Compound  Space group  System  Theory  Remark  Calculated band gap Eg [eV]  experimental value
quartz-type germanium dioxide  -  -  HSE06@PBE  -  4.86  band gap 6.6 eV (hexagonal, quartz type)
cesium rubidium tin chloride CsRbSn2Cl6  No. 123  -  HSE06@PBE  -  1.50  -
indium scandium oxide In3ScO6  No. 146  -  DFT (PBE)  -  1.88  -
molybdenum tungsten telluride MoWTe4  No. 12  uniaxial strain ε = -1.5% along [010]  rVV10  -  0.75  -
GaPb3  P63/mmc  +1% biaxial strain in the (0001) plane  SCAN  -  0.00  -
W2S3Se  No. 164  -  PBE+D3(BJ)  -  0.69  -
Mg2GeZnO4  No. 160  -  HSE06 hybrid DFT  -  2.64  -
lead aluminum zirconium oxide PbAl2ZrO6  No. 155  -  B3LYP  -  3.80  -
silver telluride  No. 216  at 0.5 GPa  PBE+D3(BJ)  -  0.00  Ag2Te (α, monoclinic, P21/c) at ambient pressure: band gap 0.1 eV
β-gallium selenide  No. 194  +2.4% biaxial (0001) strain at constant perpendicular cell length  HSE06 hybrid DFT  -  1.21  unstrained GaSe (P63/mmc): band gap 2.01 eV (295 K, photoluminescence peak)
potassium hexabromoplatinate(IV)  No. 225  at 2 GPa  HSE06@PBE  -  1.63  -
antifluorite Mg2Ge  Fm-3m  at 1 GPa  HSE06@PBE  -  0.53  Mg2Ge (Fm-3m) at ambient pressure: band gap 0.54 eV (polycrystal)
Zn3O2S  No. 44  at 12 GPa  GW (G0W0@PBE)  -  1.87  -
cubic perovskite strontium titanate  -  +1.6% strain along [110], no Poisson relaxation  HSE06 hybrid DFT  -  3.20  unstrained SrTiO3 (cubic perovskite, Pm-3m): band gap 3.25 eV
Pt4Ni4GeSi7  No. 6  (001)-plane biaxial strain: -2.4%  DFT (PBEsol)  -  0.00  -
ZnAs  Pbca  -  HSE06 hybrid DFT  doubtful: the k-points may have missed a band edge, or a crossing of bands  1.03  band gap 0.9 eV (diffuse reflectance)